Al7Ag3Gd (R-3c, No. 167)
functional: PBE+U
net magnetic moment: 0.65 μB per atom

MoReTe4 (P-6m2)
functional: DFT (PBE)
net magnetic moment: 0.07 μB per atom

Zn2MnMg3O6 (P3m1, No. 156), ordered P3m1 structure with 25% unlike-atom pairs
functional: DFT (PBEsol)
remark: not the ground state
net magnetic moment: 0.41 μB per atom

FeScBi2O6 (Cm, No. 8)
functional: WC
net magnetic moment: 0.50 μB per atom

NiPtCoRu (Pmmm, No. 47)
functional: WC
net magnetic moment: 0.60 μB per atom

TiCo (Pm-3m), +1.5% biaxial strain in the (001) plane
functional: vdW-DF-cx
remark: doubtful
net magnetic moment: 0.00 μB per atom

CuCo (Cmmm, No. 65), pressure: 6 GPa
functional: DFT (PBE)
net magnetic moment: 0.79 μB per atom

Pd3Mn (Pm-3m), on the lattice of Ni3Mn
functional: DFT-LDA
net magnetic moment: 0.92 μB per atom

BaMn2As2 (I4/mmm), spins alternating (001) planes
functional: DFT (PBE)
net magnetic moment: 0.00 μB per atom

RuAl3Ti4 (Im-3m, No. 229)
functional: r2SCAN meta-GGA
net magnetic moment: 0.33 μB per atom

Zr3Co6Ga2 (Im-3m)
functional: DFT (PBE)
net magnetic moment: 0.00 μB per atom

Fe6LuGe3Si3 (P-6m2, No. 187), ε_[0001] = +2.4%, uniaxial
functional: DFT (PBE)
net magnetic moment: 0.61 μB per atom

Sn2Fe3Mo3 (Amm2, No. 38)
functional: DFT (PBE)
net magnetic moment: 0.90 μB per atom

CoBaSO (Cmcm, No. 63), +2% (100) biaxial strain, out-of-plane dimension fixed
functional: PBEsol+U
net magnetic moment: 0.75 μB per atom

FePtPdNi (Pmm2), +3.6% biaxial strain in the (001) plane, other dimensions held
functional: DFT (PBE)
net magnetic moment: 1.15 μB per atom

VTiO3 (R3c, No. 161)
functional: PBE+rVV10L
net magnetic moment: 0.00 μB per atom

stannite copper manganese tin sulfide (I-42m, No. 121), -0.75% isotropic strain within the (100) plane
functional: WC
net magnetic moment: 0.61 μB per atom
experimental value: unstrained Cu2MnSnS4 (I-42m): saturation moment per atom = 0.5875 μB (in a saturating field, 1.4 K, vibrating-sample magnetometry)

ZnCoO3 (R-3, No. 148), ε_[0001] = +1%, uniaxial
functional: LDA+U
net magnetic moment: 0.20 μB per atom

iron(II,III) oxide (Fe3O4) (Fd-3m, No. 227)
functional: DFT (PBE)
remark: not the ground state
net magnetic moment: 0.86 μB per atom
experimental value: saturation moment per atom = 0.586 μB (inverse spinel, low temperature)

NiV7Na4O16 (Pm, No. 6)
functional: r2SCAN meta-GGA
net magnetic moment: 0.39 μB per atom

L12 Ni3Pd
functional: LAK
net magnetic moment: 0.73 μB per atom
experimental value: Ni0.75Pd0.25 (alloy, Fm-3m): saturation moment per atom = 0.59 μB

Rh2Co (Fm-3m, No. 225)
functional: optB88-vdW
net magnetic moment: 0.97 μB per atom

spinel manganese chromite
functional: DFT (PBE)
net magnetic moment: 0.14 μB per atom
experimental value: saturation moment per atom = 0.171 μB (spinel, net moment below Curie temperature, conical spiral structure)

Bi2AlFeO6 (R3), on the lattice of Bi2RuFeO6
functional: r2SCAN meta-GGA
net magnetic moment: 0.50 μB per atom